| Crystal | Space group | System | Theory | Remark | Highest zone-center phonon [cm-1] | experiment |
|---|---|---|---|---|---|---|
| B3 AlP | - | - | DFT-r2SCAN | without LO-TO splitting | 439 | zone-centre TO phonon 54.3 meV |
| Zr₃Te₂ | I4/mmm | - | r2SCAN+D3(BJ) | without LO-TO splitting | 223 | - |
| GaMoNbSc | P4mm | +0.5% equibiaxial strain in (110) | DFT-PBEsol | without LO-TO splitting | 266 | - |
| CdI2-type SiS₂ | P3̄m1 | - | PET-OMat-S+D3(BJ) (machine-learned potential) | without LO-TO splitting | 574 | SiS2 (bulk chain structure of edge-sharing tetrahedra, Ibam): highest zone-centre phonon 630 cm⁻¹ (Raman) |
| BaLuF5 | P4/mmm | - | DFT-PBEsol | without LO-TO splitting | 441 | - |
| PtGe₂ | Fm3̄m | - | BEEF-vdW | without LO-TO splitting | 151 | - |
| VNa₂KO₄ | I4̄2m | - | DFT-PBEsol | without LO-TO splitting | 816 | - |
| Pt₅W | P6̄2m | under an applied pressure of 6 GPa | DFT-PBEsol | without LO-TO splitting | 198 | - |
| PdLa₂Si | Amm2 | - | SevenNet-0 (machine-learned potential) | without LO-TO splitting | 211 | - |
| FrRbAg2Te2 | P-3m1 | on the lattice of FrKAg2Te2 | DFT-r2SCAN | without LO-TO splitting | 132 | - |
| AgCsPo | P4/nmm | (001) in-plane biaxial strain of +3%, no out-of-plane cell relaxation | DFT-PBEsol | without LO-TO splitting | 84 | - |
| Pd₅Pt | Cmmm | - | DFT-r2SCAN | without LO-TO splitting | 216 | - |
| delafossite CuGaO2 | R-3m | +1.6% uniaxial strain along [0001] | DFT-r2SCAN | without LO-TO splitting | 702 | unstrained CuGaO2 (rhombohedral delafossite, R-3m): highest zone-centre phonon 729 cm⁻¹ (Raman spectroscopy) |
| PbInFeF6 | P3m1 | - | DFT-HSE06 | without LO-TO splitting | 530 | - |
| TlPSSe₂ | Immm | cell parameters taken from CsPSSe₂ | PET-OMAD-S (machine-learned potential) | without LO-TO splitting | 498 | - |
| Al₃Ga₂As₅ | Cm | [100] axis strained by -2.4%, remaining dimensions unchanged | DFT-PBEsol | without LO-TO splitting | 374 | - |
| Ca₄P₂IBr | P2/m | - | PBEsol+SOC | without LO-TO splitting | 290 | - |
| HgMg₃O₄ | P4̄3m | - | DFT-PBEsol | without LO-TO splitting | 508 | - |
| Zn₂Au₈ScHf | P1̄ | under an applied pressure of 4.5 GPa | DFT-r2SCAN | without LO-TO splitting | 245 | - |
| LiAlS2 | P-4m2 | - | PET-OMAD-S (machine-learned potential) | without LO-TO splitting | 481 | - |
| Cd₂MgS₂Se | P1 | - | DFT-HSE06 | without LO-TO splitting | 296 | - |
| Al₄Ag | R3̄m | -2% strain applied along the [112̄0] axis | PET-OMAD-S (machine-learned potential) | without LO-TO splitting | 317 | - |
| HfSnSiGeO₇ | P1 | - | MACE-MPA-0 (machine-learned potential) | without LO-TO splitting | 897 | - |
| In₂AuAg | P4/mmm | under an applied pressure of 10 GPa | MACE-MPA-0 (machine-learned potential) | without LO-TO splitting | 176 | - |